Calculated properties

Q: What does hybrid DFT (HSE06) give for Sc₂Al₃B₃N₈ in Pm (at 8 GPa)?
A: The calculated minimum direct energy gap is 3.498 eV.

Q: What does PET-OMat-S (machine-learned potential) give for an isolated sheet of WSe₂ (tungsten diselenide) (+1% biaxial strain in its plane)?
A: The E_strained − E_unstrained is 2.691 meV atom⁻¹ and the average in-plane stress (tensile positive) is 1.325 N/m.

Task: estimate the PBE+U result for K₂LiFeO₃ in Cmme.
Answer: V/N 15.3 Å^3/atom

Q: What does PBE+U give for Mn₅SbCo₂O₁₂ in C2/m?
A: The length of lattice vector a is 10.58 angstrom, the unit-cell parameter b is 7.435 angstrom, the c lattice constant is 7.486 angstrom and the ∠(a, c) of the conventional cell is 134.8 deg.

Q: What does revPBE give for SnGe₄Pb in C2?
A: The D(E) averaged from about 0.4 eV below to about 0.4 eV above E_F is 0.354 states/eV per atom.

Q: What does DFT (PBE) give for barium monoferrite (BaFe₂S₄) in I4/m (+1% uniaxial strain along [100])?
A: The highest spin magnetic moment among all atomic sites is 2.598 μB, the E_strained − E_unstrained is 0.139 meV atom⁻¹ and the uniaxial stress (tension positive) is 0.249 GPa.

Q: What does MACE-MPA-0+D3(BJ) (machine-learned potential) give for BaSrTi₂O₆ (BST50) in Fm3̄m (+1.5% biaxial strain in the (001) plane)?
A: The E_strained − E_unstrained is 5.851 meV atom⁻¹ and the average of the two in-plane principal stresses (tension taken as positive) is 4.865 GPa.

Q: What does PET-OMAD-S (machine-learned potential) give for GaVC₂ in Cm?
A: The V/N is 11.9 Å^3/atom.

Task: estimate the SevenNet-0 (machine-learned potential) result for HfW2TiSi4 in Pm.
Answer: bulk modulus B_0 159 GPa

Task: estimate the DFT (PBEsol) result for InGa2P3 in R3 (at 1.5 GPa).
Answer: V/N 21.7 Å^3/atom

Q: What does DFT-LDA give for titanium dioxide(B) in C2/m (+1.2% uniaxial strain along [010])?
A: The V/N is 11.6 Å^3/atom.
Measurements on unstrained TiO2 (P42/mnm) find a volume of 10.41 Å³/atom (diffraction).

Q: What does PET-MAD-S 1.6 (machine-learned potential) give for SnTi3O8 in P3m1?
A: The V/N is 25.3 Å^3/atom.

Task: estimate the DFT (PBE) result for CoAgSi₂As₂ in R3m (remark: doubtful: it includes the strain energy of another functional's geometry).
Answer: formation energy 0.12 eV/atom

Q: What does PET-OMat-S (machine-learned potential) give for TaNbCN in P63mc (-1.6% biaxial strain in the (0001) plane)?
A: The V/N is 11.1 Å^3/atom.

Task: estimate the PET-OMat-S (machine-learned potential) result for K₂Te₃ (potassium tritelluride) in Pnma (+2.4% shear strain between [010] and [001]).
Answer: E_strained − E_unstrained 0.406 meV atom⁻¹ and shearing stress 0.132 GPa

Task: estimate the DFT (PBE) result for SnGeSiO6 in P2.
Answer: V/N 17.8 Å^3/atom

Task: estimate the DFT (PBEsol) result for CuGe₂ in I4/mmm.
Answer: formation energy 0.24 eV/atom

Task: estimate the DFT (PBEsol) result for ordered Pd₂Ge₀.₅Si₀.₅ in C2/m (-2.4% biaxial strain in the (001) plane).
Answer: D(E) averaged from about 0.2 eV below to about 0.2 eV above E_F 0.376 states/eV per atom, E_strained − E_unstrained 11.91 meV atom⁻¹ and average of the two in-plane principal stresses (tension taken as positive) -4.751 GPa

Q: What does PBE+U give for PtFe₄O₅ in P2/m?
A: The net spin moment is 0.40 μB per atom.

Q: What does DFT (r2SCAN) give for B1 aluminum nitride (at 1.5 GPa)?
A: The V/N is 8.2 Å^3/atom.
As measured, AlN (P63mc) at ambient pressure has a volume of 10.43 Å³/atom (diffraction).

Task: estimate the GFN1-xTB (tight binding) result for Ga₆P₅As in Pmm2.
Answer: V/N 22.7 Å^3/atom

Q: What does PET-MAD-S 1.6 (machine-learned potential) give for ordered Sn₀.₁Si₀.₉ in I4̄m2?
A: The second-order elastic constant C44 is 61.06 GPa.

Q: What does CHGNet 0.3.0 (machine-learned potential) give for Ba₂TiVS₆ in P3̄m1 (+1.5% biaxial strain in the (11-20) plane, other dimensions held)?
A: The E_strained − E_unstrained is 2.536 meV atom⁻¹ and the average of the two in-plane principal stresses (tension taken as positive) is 1.118 GPa.

Task: estimate the DFT (PBEsol) result for Cd₂HgS₃ in P3m1.
Answer: V/N 25.1 Å^3/atom